Task: estimate the PET-OMAD-S+D3(BJ) (machine-learned potential) result for Zn4P6N12S (space group I-43m, cubic) (-3% uniaxial strain along [111]).
Answer: volume 12 Å³ per atom

Task: estimate the EAM (force field) result for NiPt2Co3Fe2 (space group Amm2, orthorhombic) (remark: doubtful: it relaxed to a cell whose proportions differ from the given one's by over 8%).
Answer: volume 12 Å³ per atom

Task: estimate the rSCAN result for ZnMg3O4 (space group Pmmm, orthorhombic).
Answer: volume 9 Å³ per atom

Q: What does LDA give for Al3Ag3Co2 (space group P4/mmm, tetragonal) (at 2.5 GPa)?
A: The volume is 13 Å³ per atom.

Q: What does r²SCAN+rVV10 give for Pt3V (space group P63/mmc, hexagonal) (spins ferromagnetic)?
A: The volume is 15 Å³ per atom.
As measured, Pt3V (Pm-3m) has a volume of 14.59 Å³/atom (diffraction).

Task: estimate the LAK result for Pd7Zr (space group Fm-3m, cubic) (at 3 GPa).
Answer: volume 16 Å³ per atom

Q: What does PBEsol give for AlCu4 (space group P213, cubic) (+1% biaxial strain in the (001) plane)?
A: The volume is 12 Å³ per atom.

Task: estimate the EAM (force field) result for AgAl4 (space group R-3m) (-2.4% uniaxial strain along [1-100]).
Answer: volume 17 Å³ per atom

Q: What does PBEsol give for CdSn3S4 (space group Pm-3m, cubic)?
A: The volume is 23 Å³ per atom.

Task: estimate the LDA result for CO2-III (space group Cmce, orthorhombic).
Answer: volume 12 Å³ per atom
In the lab, CO2 (Pa-3) shows a volume of 14.82 Å³/atom (150 K, diffraction).

Q: What does r2SCAN give for Mg3Au2Zn (space group Cmmm) (-3% uniaxial strain along [010])?
A: The volume is 17 Å³ per atom.

Q: What does SevenNet-0 (machine-learned potential) give for Ga4PAsSb2 (space group Amm2) (at 1 GPa)?
A: The volume is 25 Å³ per atom.

Task: estimate the MACE-MPA-0 (machine-learned potential) result for PbSb2O6 (space group P-31m).
Answer: volume 15 Å³ per atom
Measurements on PbSb2O6 (P-31m) find a volume of 14.54 Å³/atom (diffraction).

Q: What does r2SCAN give for rhombohedral LaAlO3 (space group R-3c) (-1% biaxial strain in the (10-10) plane)?
A: The volume is 11 Å³ per atom.
As measured, unstrained LaAlO3 (R-3c) has a volume of 10.85 Å³/atom (diffraction).

Q: What does MACE-MPA-0 (machine-learned potential) give for TiCa4N4 (space group P-1, triclinic) (-1% uniaxial strain along [001])?
A: The volume is 16 Å³ per atom.
In the lab, unstrained TiCa4N4 (P-1) shows a volume of 15.77 Å³/atom (diffraction).

Task: estimate the PBEsol result for InSbF6 (space group C2/m, monoclinic) (-1.5% uniaxial strain along [100]).
Answer: volume 18 Å³ per atom

Q: What does r2SCAN give for Y5O7 (space group C2/m, monoclinic) (+3% uniaxial strain along [010])?
A: The volume is 14 Å³ per atom.

Q: What does r²SCAN+D3(BJ) give for Ag2TiCl6 (space group R-3)?
A: The volume is 22 Å³ per atom.

Task: estimate the LDA result for D022-Ni3Ti.
Answer: volume 11 Å³ per atom
When Ni3Ti (P63/mmc) is measured, the volume is 11.67 Å³/atom (diffraction).

Task: estimate the SevenNet-0 (machine-learned potential) result for Ta2MgS4 (space group Imm2, orthorhombic).
Answer: volume 18 Å³ per atom

Task: estimate the PBEsol result for Sn3HfS4Te4 (space group C2, monoclinic).
Answer: volume 27 Å³ per atom

Q: What does LDA give for In3Co2Mn (space group P4/mmm, tetragonal)?
A: The volume is 15 Å³ per atom.

Task: estimate the MACE-MPA-0 (machine-learned potential) result for RuCaO4 (space group I41/amd, tetragonal) (-3% biaxial strain in the (001) plane).
Answer: volume 15 Å³ per atom

Task: estimate the PBEsol result for NaCl-type SnS (at 1.5 GPa).
Answer: volume 23 Å³ per atom
In the lab, SnS (Fm-3m) at ambient pressure shows a volume of 24.39 Å³/atom (diffraction).